First-principles data

[HSEsol] H₆MgPbSr (P3m1), lattice parameters set to BaSrMgH₆ values: calculated smallest valence-to-conduction band gap at the same k-point = 3.082 eV
[rSCAN] Al₂Mg₆Sr (P4/mmm): formation energy = -0.10 eV per atom
[MACE-MPA-0 (machine-learned potential)] CoInNi₂Sb (P6̄m2) (remark: without LO-TO splitting): highest phonon wavenumber at q = 0 (without LO–TO splitting) = 279 cm⁻¹
[v2-sregTM] PbSn4HgSe6 (P2/m), +3% biaxial strain in the (010) plane, other dimensions held: calculated bandgap = 0.00 eV
[mBEEF] Al₅Cu₃Pt₂ (P4/mmm): density of states N(E) averaged over approximately EF ± 0.2 eV = 0.256 states/eV per atom
[HSE06 hybrid DFT] Rb2CsNbO4 (I-42m): volume per atom = 25.3 Å^3/atom
[SCAN] HCl (Pnma): hole conductivity effective mass (directional harmonic mean) = 1.994 mₑ
[DD-r2SCANH] C18H4Cl4N4S4 (P-1), at 1 GPa (remark: doubtful: the k-mesh, or the interpolation on it, may be too coarse): calculated smallest valence-to-conduction band gap at the same k-point = 2.310 eV
[DFT (PBEsol)] Mg3Pt2In2 (R-3m), on the lattice of Mg3Ni2In2: density of states N(E) averaged over approximately EF ± 0.2 eV = 0.271 states/eV per atom, Voigt–Reuss–Hill shear modulus = 35.93 GPa, E_Hill = 99.11 GPa, second-order elastic constant C11 = 238.6 GPa, second-order elastic constant C12 = 187.1 GPa, second-order elastic constant C13 = 67.07 GPa
[MACE-MPA-0 (machine-learned potential)] GeN₂V₃ (P6₃/mmc): second-order elastic constant C44 = 68.65 GPa, ν (Hill average) = 0.328, vL (polycrystal) = 5.485 km/s, polycrystalline shear wave velocity = 2.777 km/s, θD^el = 425.7 K
[GFN1-xTB (tight binding)] GeSi₃Sn₄ (Amm2): volume per atom = 27.5 Å^3/atom
[HSE06+D3] C₄H₉NO₂S (P1̄): calculated bandgap = 5.78 eV
[MACE-MPA-0 (machine-learned potential)] Mn₂Ni₃Pt₂ (Cmmm): lowest Γ-point phonon frequency excluding acoustic modes (imaginary reported as negative) = -46.54 cm⁻¹
[r2SCAN meta-GGA] C15 Cr₂Nb: volume per atom = 13.7 Å^3/atom; vs observed: volume 14.13 Å³/atom (diffraction)
[r2SCAN meta-GGA] Cu₅Ni₃ (P4mm), +2% uniaxial strain parallel to [110]: calculated bandgap = 0.00 eV
[DFT (PBEsol)] GaAlPAs (Pmm2), +0.75% biaxial strain in the (100) plane (remark: without LO-TO splitting): highest phonon wavenumber at q = 0 (without LO–TO splitting) = 414 cm⁻¹